Computed values

[HSE06@PBE] AlInO3 (space group C2/m, #12): calculated energy band gap = 4.28 eV
[GGA-PBE] SnGeSi2O8 (space group Pmmm): calculated energy band gap = 2.17 eV
[GGA-PBEsol] full-Heusler Co2FeGe, (110) surface plane, 6.0 Å thin film: calculated energy band gap = 0.00 eV
[HSE] Ge5Si (space group P3m1, #156), (11-20) surface plane, 8.1 Å slab, dangling bonds saturated with H: calculated energy band gap = 1.70 eV
[PBE0] disilicon dinitride oxide (Si2N2O) (space group Cmc21, #36), (110) surface plane, 9.4 Å thin film: calculated energy band gap = 5.88 eV
[r²SCAN] Ni4Pd (space group C2/m, #12): calculated energy band gap = 0.00 eV
[HSE06@PBE] In2GaAlN4 (space group Cm), (010) surface, 8.4 Å film: calculated energy band gap = 1.88 eV
[WC] ordered Sr0.5Ca0.5Ni2As2 (space group C2/m, #12), (010) surface plane, 8.2 Å thin film: calculated energy band gap = 0.00 eV
[HSE] Pb3S2Se (space group P-3m1, #164): calculated energy band gap = 0.91 eV
[RPBE] MgInPO5 (space group P21/c): calculated energy band gap = 3.07 eV
[GGA-PBE] ordered Sr0.5Ca0.5TiO3 (space group I-42m, #121), (100) surface plane, 10.8 Å thin film: calculated energy band gap = 2.63 eV
[HSE06@PBE] alpha-lithium aluminate (space group R-3m, #166), (11-20) surface plane, 5.7 Å thin film: calculated energy band gap = 5.18 eV
[PBE+D3] Al2AsBi (space group R3m, #160): calculated energy band gap = 0.00 eV
[GGA-PBE] ordered Sn0.5Si0.5O2 (space group I41/amd, #141), (110) surface plane, 9.3 Å thin film: calculated energy band gap = 1.79 eV
[LDA] CdSiS3 (space group P3m1): calculated energy band gap = 0.00 eV
[GGA-PBE] ordered In0.25Ga0.25Al0.5P0.75As0.25 (space group Pmm2, #25): calculated energy band gap = 1.45 eV
[GGA-PBEsol] HfPt2S8Sn, sheet: calculated energy band gap = 1.02 eV
[SCAN] ordered Sn0.25Si0.75C (space group Cm, #8): calculated energy band gap = 0.00 eV
[GGA-PBEsol] HfTi4N5 (space group Immm), (001) surface, 15.1 Å film: calculated energy band gap = 0.00 eV
[HSE06@PBE] α-germanium selenide (space group Pnma, #62): calculated energy band gap = 1.09 eV [observed: band gap 1.2 eV (optical)]
[LDA] ordered In0.5Al0.5N (space group P3m1, #156), (11-20) surface plane, 9.8 Å thin film: calculated energy band gap = 1.07 eV [observed: In0.5Al0.5N (alloy, wurtzite, P63mc): optical gap 2.56 eV (film, sputtered on sapphire, degenerate n-type 10^20-10^21 cm-3, Burstein-Moss shifted)]
[HSE] ordered BiSeI0.75Br0.25 (space group Pm, #6): calculated energy band gap = 2.20 eV
[HSE] CdCl2-type CoCl2 (space group R-3m): calculated energy band gap = 3.62 eV [observed: optical gap 3.35 eV (single crystal, charge-transfer absorption edge)]
[HSE06@PBE] ClF3Li4 (space group Pm-3m, #221): calculated energy band gap = 9.05 eV